First-principles data

Within HSE06, a neutral missing F atom (V$_{\mathrm{F}}$) (site 2 of 6) in a sheet of As2 F12 Mn1 (45-atom supercell) is found to have a calculated widest gap near the Fermi level of 2.577 eV, a calculated gap between filled and empty levels of 0.680 eV, a net spin moment of the cell of 14 μB and a largest spin moment on one atom of 4.389 μB.
Within HISS, a neutral Sn interstitial in SnZnO2 (Pm) (32-atom cell) is found to have a calculated widest gap near the Fermi level of 1.244 eV and a calculated gap between filled and empty levels of 1.244 eV.
Within LDA, Sc replacing Ba (Sc$_{\mathrm{Ba}}$) (20-fold site) in beta-K2SO4-type barium orthosilicate (on 1 of 8 sublattice sites) is found to have a calculated widest gap near the Fermi level of 3.257 eV and a calculated gap between filled and empty levels of 0.469 eV.
Within rev-vdW-DF2, ordered Hg$_{0.25}$Zn$_{0.75}$Se$_{0.125}$S$_{0.875}$ (Pm) (large pair separation) is found to have a calculated widest gap near the Fermi level of 0.975 eV and a calculated gap between filled and empty levels of 0.975 eV.
O replacing N (O$_{\mathrm{N}}$) (site 2 of 4) in Al2 Ga3 In1 N6 (Pmm2) (on 1 of 12 sublattice sites) was studied in r2SCAN, where its calculated widest gap near the Fermi level equals 1.348 eV and its calculated gap between filled and empty levels equals 0.000 eV.
Within HISS, N6 Zn1 (C2) is found to have a calculated widest gap near the Fermi level of 5.960 eV and a calculated gap between filled and empty levels of 5.960 eV.
I substituting for Se (site 3 of 3) in MgSe (R3m) (1 in 12) was studied in GW (G0W0 from r2SCAN), where its calculated widest gap near the Fermi level equals 2.368 eV and its calculated gap between filled and empty levels equals 1.011 eV. Experiment gives undoped MgSe (zinc blende, F-43m) a band gap of 4.05 eV (300 K).
Within HSE06, a neutral missing S atom (V$_{\mathrm{S}}$) (site 1 of 3) in K2 S5 Sn2 (C2/c) (36-atom supercell) is found to have a calculated widest gap near the Fermi level of 1.326 eV and a calculated gap between filled and empty levels of 1.326 eV. As measured, undoped K2 S5 Sn2 (monoclinic, C2/c) has a band gap of 2.36 eV.
Within r2SCAN, Bi1 La1 Rb2 Se4 (P2/m) is found to have a calculated widest gap near the Fermi level of 2.076 eV and a calculated gap between filled and empty levels of 2.076 eV.
Cl6 Na1 Sr2 Tl1 (R3) was studied in PBE0, where its calculated widest gap near the Fermi level equals 6.122 eV and its calculated gap between filled and empty levels equals 6.122 eV.
Al substituting for V in zircon-type LuVO4 (I41/amd) (1 in 6) was studied in HSE06, where its calculated widest gap near the Fermi level equals 2.846 eV, its calculated gap between filled and empty levels equals 0.000 eV, its net spin moment of the cell equals 2 μB and its largest spin moment on one atom equals 0.397 μB. Measurements on undoped LuVO4 (I41/amd) find a band gap of 3.76 eV (optical absorption).
Within HSE06, Cd replacing Ag (Cd$_{\mathrm{Ag}}$) (site 2 of 2) in silver thioarsenate (Pmn2$_1$) (on 1 of 12 sublattice sites) (remark: doubtful) is found to have a calculated widest gap near the Fermi level of 0.959 eV.
A neutral missing Si atom (V$_{\mathrm{Si}}$) in As2 K2 Si1 (Ibam) (30-atom supercell) was studied in HSE06, where its calculated widest gap near the Fermi level equals 0.989 eV and its calculated gap between filled and empty levels equals 0.989 eV.
rhombohedral BiAlO3 (R3c) was studied in HSEsol, where its calculated widest gap near the Fermi level equals 4.049 eV and its calculated gap between filled and empty levels equals 4.049 eV.
Within LDA, Br1 Cu1 H6 N2 (C2/c) is found to have a calculated widest gap near the Fermi level of 2.044 eV and a calculated gap between filled and empty levels of 2.044 eV.
ordered TiPtGe$_{0.75}$Si$_{0.25}$ (R3m) was studied in PBEsol, where its calculated widest gap near the Fermi level equals 0.886 eV and its calculated gap between filled and empty levels equals 0.886 eV.
A neutral missing Cd atom (V$_{\mathrm{Cd}}$) (site 3 of 3) in B2 Cd3 O6 (P-1) (44-atom supercell) was studied in HSE06, where its calculated widest gap near the Fermi level equals 2.442 eV, its calculated gap between filled and empty levels equals 0.103 eV, its net spin moment of the cell equals 2 μB and its largest spin moment on one atom equals 0.472 μB.
Mn replacing Cu (Mn$_{\mathrm{Cu}}$) in Cu1 Ge1 Se7 Y3 (P6$_3$) (on 1 of 4 sublattice sites) was studied in DD-r2SCANH, where its calculated widest gap near the Fermi level equals 1.401 eV, its net spin moment of the cell equals 6 μB and its largest spin moment on one atom equals 4.428 μB.
Within DD-r2SCANH, MgLa2TiO6 (C2/m) is found to have a calculated widest gap near the Fermi level of 5.638 eV and a calculated gap between filled and empty levels of 5.638 eV.
Within GW (G0W0 from r2SCAN), HfO2 (Pca21) is found to have a calculated widest gap near the Fermi level of 6.181 eV and a calculated gap between filled and empty levels of 6.181 eV. In the lab, HfO2 (phase not stated) shows a band gap of 5.6 eV (approximate, gate dielectric).
Within HSE06, Br replacing Cl (Br$_{\mathrm{Cl}}$) in Cl3 In1 Mg1 (Pm-3m) (on 1 of 24 sublattice sites) (remark: doubtful: the cell's symmetry or starting geometry may have kept it from a lower structure) is found to have a calculated widest gap near the Fermi level of 4.260 eV and a calculated gap between filled and empty levels of 4.260 eV.
ordered In$_{0.4}$Al$_{0.6}$P (I-4m2) was studied in LDA, where its calculated widest gap near the Fermi level equals 1.269 eV and its calculated gap between filled and empty levels equals 1.269 eV.
A neutral missing O atom (V$_{\mathrm{O}}$) (site 4 of 6) in In1 O6 Sc1 Zn3 (R3m) (33-atom supercell) was studied in LDA, where its calculated widest gap near the Fermi level equals 0.454 eV and its calculated gap between filled and empty levels equals 0.000 eV.
BeGePAs (Cc) was studied in HSE06, where its calculated widest gap near the Fermi level equals 1.389 eV and its calculated gap between filled and empty levels equals 1.389 eV.